First-principles data

At the GGA-PBE level, Ir3MgN (space group Pm-3m, no. 221) shows a computed band-gap energy of 0.00 eV. Experimentally, unstrained Fe3Ge (Pm-3m) has an ordered moment of 2.2 μB (for Fe, magnetization and Mossbauer spectroscopy). At the r²SCAN level, Fe3Ge (space group Pm-3m, no. 221) (-1.5% uniaxial strain parallel to [110]) shows a DOS near E_F (about ±0.2 eV) of 0.399 states/eV per atom, a Fermi-surface average of v_F of 5.230 10⁵ m/s, a spin polarization P close to the Fermi level of 6.41 % and a largest atomic spin magnetic moment of 2.702 μB. At the GGA-PBE level, Ag2BrI (space group C2/m, no. 12) (under +3.6% shear between [010] and [100]) shows a mean nearest-neighbour (NN) spacing of 2.880 Å, a shortest I nearest-neighbour distance of 2.909 Å and a maximum first-shell I–neighbour separation r_max of 3.179 Å. According to DFT-LDA, SnSc2Te4 (space group R-3m) has a bulk modulus of 36 GPa. At the PET-MAD-S 1.6 (machine-learned potential) level, HfNbC2 (space group P4/mmm) shows a Hill shear modulus of 177.7 GPa, a VRH-averaged elastic modulus E of 431.7 GPa, an elastic tensor component C11 of 489.3 GPa, an elastic tensor component C12 of 177.0 GPa, an elastic tensor component C13 of 88.81 GPa and an elastic tensor component C33 of 580.8 GPa. At the SevenNet-0+D3(BJ) (machine-learned potential) level, SrLa2ZrO6 (space group P2_1/c, no. 14) shows an average volume per atom of 15.7 Å3/atom. At the GGA-PBE level, TiSiC2 (space group R3m, no. 160) (in the ZrSiC2 lattice) shows a m_e* of 0.82 m_e. At the vdW-DF-C09 level, zirconium nitride fluoride (space group F-43m, no. 216) shows a bulk modulus of 213 GPa.